DFT results

DFT (PBE) run on Sr2Cu3O4Br2 in I4/mmm finished: maximum atomic magnetic moment μ_max = 0.51 μ_B, net magnetization = 0.00 T, magnitude of the spin polarisation of the Fermi-level density of states = 0.0 %, energetic preference for ferromagnetism over the lowest-lying alternative ordering = -10 meV per magnetic atom
HSE06 hybrid DFT run on rutile PdF2 in P42/mnm finished: volume = 14.2 Å³ per atom; vs measured: volume = 13.64 Å³/atom (diffraction)
r2SCAN+D4 run on Bi2O2Se in P-3 finished: heat of formation = -1.05 eV atom⁻¹; vs measured: Bi2O2Se (I4/mmm): formation enthalpy = -438 kJ/mol, or -0.907 eV per atom (give or take 0.035, at 298 K, from decomposition pressures)
r2SCAN+rVV10 run on Mn9Se8Br2 in P2 finished: maximum atomic magnetic moment μ_max = 4.24 μ_B, net magnetization = 0.00 T, energetic preference for ferromagnetism over the lowest-lying alternative ordering = -134 meV per magnetic atom
r2SCAN linear response run on chalcopyrite AgFeSe2, transition: Néel finished: θ_CW (linear response) = -1138 K, width of the magnon spectrum calculated by linear response = 143 meV, magnon velocity v_m calculated by the linear-response method = 60.3 km/s
DFT (PBE) run on Gd2CdS4 in Fd-3m finished: total magnetic moment per atom = 0.00 Bohr magnetons per atom
HSE06 hybrid DFT run on Tl3Co4F13 in I4/mmm finished: calculated energy gap = 2.09 eV
r2SCAN meta-GGA run on Y2Cu2BeSi3 in Amm2 finished: G = 85 GPa, E = 203 GPa
r2SCAN meta-GGA run on Hf4Sb2H in I4mm finished: volume = 18.9 Å³ per atom
r2SCAN+rVV10 run on Na2CaBi2O5 in P1 finished: mass per unit volume = 6.64 g/cm^3, E_hull (compound itself excluded from the hull) = 30 meV per atom, crystal binding energy relative to isolated atoms = 4.23 eV atom⁻¹
r2SCAN+D4 run on (SCl2)(POCl3) in P-1 finished: heat of formation = -0.86 eV atom⁻¹
HSE06 hybrid DFT run on CsNaSe in P4/nmm finished: heat of formation = -1.21 eV atom⁻¹
DFT (PBE) run on CrMnGeC in P63mc finished: total magnetic moment per atom = 0.26 Bohr magnetons per atom
r2SCAN meta-GGA run on Eu2ScSbO6 in C2/m finished: total magnetic moment per atom = 1.40 Bohr magnetons per atom
r2SCAN+rVV10 run on CsIrF4 in P4/mbm finished: total magnetic moment per atom = 0.00 Bohr magnetons per atom
r2SCAN+U run on CoF4 in Fdd2 finished: E_hull (compound itself excluded from the hull) = 57 meV per atom